Li2PbGeS3Se (Cc)
functional: DFT-PBEsol
volume: 21.1 Å³ per atom

Sc4TeSe5 (C2), +1.2% strain applied along the [100] axis
functional: DFT-PBEsol
calculated band gap: 0.74 eV

NbMnFe (Imma), +1% uniaxial strain along [100]
functional: DFT-r2SCAN
volume: 12.7 Å³ per atom

Mn4FePtNi4 (P4mm)
functional: OFR2
net magnetic moment: 2.04 μB per atom

ScTaO4 (P1)
functional: MACE-MPA-0+D3(BJ) (machine-learned potential)
formation energy: -3.37 eV per atom

Ta2Co3Ag2 (R3m)
functional: EAM (force field)
lowest optical phonon at the zone centre (negative if imaginary): 26.01 cm⁻¹

MgLi2TiS4 (I-42m)
functional: DFT-PBEsol
volume: 20.9 Å³ per atom

Ti2NbNi3Cu3Al3 (Imm2)
functional: DFT-PBEsol
volume: 13.0 Å³ per atom

DySnO (P4/nmm)
functional: WC
remark: not the ground state
calculated band gap: 0.00 eV

Sc2Rh4Cu2B (I4/mmm)
functional: DFT-r2SCAN
lattice constant a: 5.715 Å
lattice constant c: 7.492 Å
density: 8.678 g/cm³
mean distance to the nearest neighbour: 2.196 Å

alpha-Al
functional: PET-OMat-S (machine-learned potential)
volume: 16.4 Å³ per atom
lab value: volume = 16.60 Å³/atom (diffraction)

Ga2AlP3 (Cm), Cm ordered phase, 50% dissimilar pairs
functional: PBE0@PBE
calculated smallest direct gap: 2.914 eV